First-principles data

Formula, Symmetry, Case, Functional, Result, expt.
CaMgAsBr, "P4/nmm, no. 129", -, PBE0-1/3, calculated minimum direct band gap 3.420 eV, -
Bi2O2S (bismuth oxysulfide), "C2/c, no. 15", -, HSE, calculated minimum direct band gap 2.264 eV, -
CaMgGe, Pnma, -, revPBE0, calculated minimum direct band gap 1.025 eV, -
2H-barium nickelate, "P6_3/mmc, no. 194", under biaxial strain of +1.5% in the (10-10) plane, optB86b-vdW, calculated minimum direct band gap 1.179 eV, -
Sc5YO9, "P3m1, no. 156", -, GW (G0W0 from PBEsol), calculated minimum direct band gap 5.646 eV, -
Pb3S2BrCl, "Cm, no. 8", -, r2SCAN-L, calculated minimum direct band gap 1.659 eV, -
MgZn3S4, P3m1, -, vdW-DF-cx, calculated minimum direct band gap 2.494 eV, "Zn0.75Mg0.25S (alloy, P63mc): band gap 3.95 eV (film, 300 K, optical transmission)"
NaScS2, "R3m, no. 160", -, M06-SX, calculated minimum direct band gap 4.119 eV, -
ZnGeSe3, "R-3, no. 148", -, HSE, calculated minimum direct band gap 0.814 eV, -
zinc-blende beryllium sulfide, "F-43m, no. 216", "+2% biaxial strain parallel to (110), zero out-of-plane strain", WC, calculated minimum direct band gap 5.104 eV, -
ordered GaP0.25As0.75, "P3m1, no. 156", -, WC, calculated minimum direct band gap 0.636 eV, "GaP0.25As0.75 (alloy, F-43m): band gap 1.72 eV (film, photoluminescence)"
ordered Cd0.5Zn0.5GeSb2, "I-4, no. 82", -, HSE, calculated minimum direct band gap 0.243 eV, -
ZnN6, "C2, no. 5", -, HISS+SOC, calculated minimum direct band gap 6.008 eV; hole effective mass mh* harmonically averaged over directions 1.814 m0, -
Mg2ZnN2, "I4/mmm, no. 139", "-3.6% biaxial strain parallel to (100), zero out-of-plane strain", TASK, calculated minimum direct band gap 0.708 eV, -
Cu3P (copper(I) phosphide), "Pm-3m, no. 221", -, GGA-PBEsol, calculated minimum direct band gap 0.358 eV, -
PoAlGaS4, I-4, -, DSH, calculated minimum direct band gap 3.248 eV, -
LaHS2, "P2_1/m, no. 11", uniaxially strained by -2% along [100], LDA, calculated minimum direct band gap 2.391 eV, -
Cd2AsBr, "I-42d, no. 122", -, HSE, calculated minimum direct band gap 1.434 eV, -
Al7NP6, I-4m2, -, DD-r2SCANH, calculated minimum direct band gap 2.543 eV, -
ordered Sn0.5Si0.5O2, "I-4, no. 82", under biaxial strain of +4.5% in the (001) plane, DD-r2SCANH, calculated minimum direct band gap 7.967 eV, -
kesterite-type copper zinc germanium sulfide, -, under biaxial strain of -1.5% in the (110) plane, GLLB-SC, calculated minimum direct band gap 1.994 eV, "unstrained Cu2ZnGeS4 (I-4): band gap 2.11 eV (10 K, optical transmission)"
K4GaBr5, "I4, no. 79", -, MN12-SX, calculated minimum direct band gap 4.178 eV, -
NiAs-type BaO, P63/mmc, -2% biaxial strain in the (10-10) plane, r²SCAN, calculated minimum direct band gap 2.854 eV, "unstrained BaO (NaCl type, Fm-3m): smallest direct gap 3.98 eV (single crystal, 2 K, direct gap at X point)"
CdGa2Se4 (cadmium gallium selenide), "P-42m, no. 111", -, GW (G0W0 from r2SCAN), calculated minimum direct band gap 2.279 eV, "CdGa2Se4 (thiogallate, I-4): smallest direct gap 2.32 eV (300 K, allowed transition, optical)"